First-principles data

With LDA, we obtain for wurtzite InN (P63mc) (-2.4% uniaxial strain along [11-20]) an average volume per atom of 15 A^3/atom. In experiments on unstrained InN (P63mc), the volume is 15.39 Å³/atom (diffraction).

With HSE, we obtain for Rb2KTlI4 (P2/m) (+2.4% uniaxial strain along [100]) a theoretical E$_{g}$^dir of 4.308 eV.

With PET-MAD-S 1.6 (machine-learned potential), we obtain for LuTiN2 (R-3m) a ΔH$_{f}$ of -2.0 eV atom⁻¹.

Calculations on CoAsS (Pmn21) (+1.2% shear strain between [010] and [001]) with GGA-PBEsol yield a lowest zone-center optical phonon frequency (negative if imaginary) of 156.2 cm^-1.

Calculations on CsMgAgTe$_{2}$ (#119) with GGA-PBEsol yield a Debye temperature (elastic) of 159.3 K.

With r²SCAN, we obtain for K$_{4}$InI$_{4}$Br (#8) a hole effective mass (harmonic mean over directions) of 0.675 m_0, a largest normal-mode wavenumber at the simulation cell's Brillouin-zone center of 118.5 cm^-1 and a ΔE$_{mix}$ vs. I4/m K$_{4}$InBr$_{5}$ and I4/m K$_{4}$InI$_{5}$ of 5.246 meV/atom.

Calculations on FeCdSn$_{2}$SbAs$_{3}$ (#8) with HSE (remark: not the ground state) yield an electronic DOS in a window of about ±0.2 eV centered on the Fermi energy of 0.025 states/eV per atom, a spin polarisation near the Fermi level of 45.41 % and a maximum site-projected spin moment of 3.451 μB.

With GGA-PBEsol, we obtain for ordered CsMg$_{0.5}$Zn$_{0.5}$As$_{0.75}$P$_{0.25}$ (#42) an average volume per atom of 28 A^3/atom.

With HISS, we obtain for TlBiS$_{2}$ (#160) a lowest zone-center optical phonon frequency (negative if imaginary) of 34.06 cm^-1.

With HSE, we obtain for ordered InAs$_{0.875}$Sb$_{0.125}$ (#115) a theoretical E$_{g}$ of 0.3 eV.

Calculations on Cd$_{2}$HgS$_{2}$Se (#8) with GGA-PBEsol (remark: doubtful: it relaxed to a cell whose proportions differ from the given one's by over 8%) yield a largest normal-mode wavenumber at the simulation cell's Brillouin-zone center of 283.1 cm^-1.

With r²SCAN, we obtain for wurtzite GaP (P63mc) (+3.6% biaxial strain in the (10-10) plane, other dimensions held) a theoretical E$_{g}$ of 1.4 eV. In the lab, GaP (P63mc) shows a band gap of 2.19 eV (nanostructure, film, 10 K, photoluminescence excitation).

Calculations on WMn$_{2}$Pt (#123) (+1.6% axial strain in the [110] direction) with GGA-PBEsol (remark: without LO-TO splitting) yield a highest phonon wavenumber at q = 0 (without LO–TO splitting) of 263 cm^-1.

Calculations on Ca$_{2}$AuO$_{2}$Br (#166) with SevenNet-0 (machine-learned potential) yield a bulk modulus K of 58 GPa.

With GW (G₀W₀@r2SCAN), we obtain for orthorhombic BaSi$_{2}$ (-1.6% biaxial strain parallel to (010)) a theoretical E$_{g}$^dir of 1.422 eV. As measured, BaSi2 (Pnma) has a smallest direct gap of 1.39 eV (film, 500 nm, 295 K, direct absorption edge from photocurrent spectrum).

With GGA-PBEsol, we obtain for BaRaSe2 (Pmmm) (3 + 3 superlattice) a hole effective mass (harmonic mean over directions) of 0.452 m_0, a Hill-averaged shear modulus G$_{H}$ of 21.42 GPa, an E$_{VRH}$ of 54.28 GPa, a Poisson's ratio (Hill) of 0.267, an isotropic aggregate V$_{P}$ of 3.383 km s⁻¹ and a v$_{t}$ (polycrystal) of 1.907 km s⁻¹.